* HfTlSe2Cl (P21/m, no. 11), (010) surface, 11.3 Å thick: N12 computed energy gap 1.66 eV
* Zr6C2N3O (C2/m): HISS computed energy gap 0.00 eV
* RhCaSi (P4/nmm, no. 129), (100) surface, 10.2 Å thick: DFT (LDA) computed energy gap 0.00 eV
* SnPt3S8 (P-3m1): HSE06+D3 computed energy gap 1.73 eV
* Sn3RhCa3 (C2/m, no. 12), (001) surface, 14.2 Å thick: DFT-HSE06 computed energy gap 0.00 eV
* Sn6Ru4Gd (I-42m, no. 121), (100) surface, 10.2 Å thick: HISS computed energy gap 0.00 eV
* InAlPt4Ti4Sb2 (I-4, no. 82): DFT-HSE06 computed energy gap 1.38 eV
* ordered AlP0.8As0.2 (Cm, no. 8), (010) surface, 7.8 Å thick: HISS computed energy gap 2.42 eV
* ZnGeO3 (Pnma), (001) surface, 5.0 Å film: DFT-HSE06 computed energy gap 3.26 eV
* Pd3Pt2Fe4 (C2/m, no. 12), (100) surface, 4.0 Å thick: DFT-HSE06 computed energy gap 0.00 eV
* AuMoZr2 (P4/mmm, no. 123): LDA (VWN) computed energy gap 0.00 eV
* AlIr2ZrCa (I-4m2, no. 119), (100) surface, 4.2 Å thick: DFT (LDA) computed energy gap 0.00 eV
* Al2AgAu2La (P-3m1, no. 164), (10-10) surface, 11.5 Å thick: r2SCAN+SOC computed energy gap 0.00 eV
* SnPbMgS3 (P3m1, no. 156), (11-20) surface, 7.9 Å thick: DFT-PBEsol computed energy gap 1.30 eV
* Ga3CuSc2 (P3m1, no. 156): HISS computed energy gap 0.00 eV
* PbHgCu2S3Se (Cm, no. 8): HSE12s computed energy gap 0.00 eV
* Al4CuAgNi (Pm, no. 6): DFT-PBEsol computed energy gap 0.00 eV
* SiO2 (Fd-3m): DFT-PBEsol computed energy gap 5.47 eV; vs measured: SiO2 (amorphous, fused silica): band gap = 9.0 eV (298 K)
* scheelite-type VLuO4 (I41/a, no. 88): HISS computed energy gap 5.07 eV; vs measured: VLuO4 (I41/amd): band gap = 3.87 eV (luminescence excitation spectra)
* CuAg2Au5 (I4/mmm, no. 139), (100) surface, 10.0 Å thick: BEEF-vdW computed energy gap 0.00 eV
* Sr4O3F2 (C2/m, no. 12): DFT-HSE06 computed energy gap 4.71 eV
* Sr3Ca4 (I4/mmm): DFT-HSE06 computed energy gap 0.00 eV
* AuIr5 (P2/m, no. 10): OFR2 computed energy gap 0.00 eV
* CaZrO3 (Cmcm), (010) surface, 15.5 Å film: DFT-HSE06 computed energy gap 2.67 eV
* IrFe7 (I4/mmm, no. 139), (100) surface, 10.1 Å thick: BEEF-vdW computed energy gap 0.00 eV
* FeCr4Nb5 (P4/mmm, no. 123): MGGAC computed energy gap 0.00 eV
* Sn2SrSe3 (P-3m1, no. 164), (10-10) surface, 11.1 Å thick: HSEsol computed energy gap 0.97 eV
* InAl5P2Bi3As (P1, no. 1): DFT-HSE06 computed energy gap 0.51 eV
* Pu2Pt (Pnma), (001) surface, 9.2 Å film: DFT (LDA) computed energy gap 0.00 eV
* ordered AlAs0.4Sb0.6 (R3m, no. 160), (11-20) surface, 6.3 Å thick: DFT-HSE06 computed energy gap 0.66 eV
* WTa2B2 (P4/mbm, no. 127), (100) surface, 18.2 Å thick: vdW-DF3-opt1 computed energy gap 0.00 eV
* ZnFeTa4 (P4/mcc, no. 124), (101) surface, 7.8 Å thick: HSE12 computed energy gap 0.00 eV